First-principles data

| Formula | Symmetry | Theory | Volume per atom [A^3/atom] | observed |
|---|---|---|---|---|
| tetragonal Nd2 Ni1 O4 | P4_2/ncm, #138 | r²SCAN | 13.1 | volume = 12.93 Å³/atom (diffraction) |
| monoclinic ordered Ta0.5Nb0.5O2 | C2/m, #12 | r²SCAN | 13.6 | - |
| bcc Fe | Im-3m | r2SCAN+rVV10 | 11.7 | volume = 11.73 Å³/atom (diffraction) |
| orthorhombic C2 N1 Ti3 | Immm, #71 | r²SCAN | 9.9 | - |
| trigonal Cs3 F9 Hg2 K1 | P-3m1, #164 | r2SCAN+rVV10 | 19.5 | - |
| tetragonal ordered Mg0.5Hg0.5SnP2 | I-4, #82 | r2SCAN+rVV10 | 24.9 | - |
| hexagonal Al1 Se1 | P6_3/mmc, #194 | r2SCAN+rVV10 | 25.0 | - |
| orthorhombic Be1 Cd2 Te3 | Cmc2_1, #36 | HSE | 30.3 | - |
| Cu2CoSiO5 | P21 | r2SCAN+U | 11.0 | - |
| NaSrZn2GaSi | Fmmm | r2SCAN+rVV10 | 23.4 | - |
| orthorhombic Cu1 In1 S5 Zn3 | C222_1, #20 | r²SCAN | 20.2 | - |
| tetragonal Al4 Ce1 Cu4 Ga4 | I4/mmm, #139 | r²SCAN | 15.3 | - |
| orthorhombic Pt3 Sc2 Ti1 | Immm, #71 | revTPSS | 17.3 | - |
| tetragonal K1 P2 Rh2 | I4/mmm, #139 | r²SCAN | 20.0 | volume = 19.59 Å³/atom (diffraction) |
| trigonal P2 Pd2 Zr1 | P-3m1, #164 | r²SCAN | 16.6 | - |
| hexagonal Cu2 Ga1 Hf1 | P6_3/mmc, #194 | r²SCAN | 14.8 | - |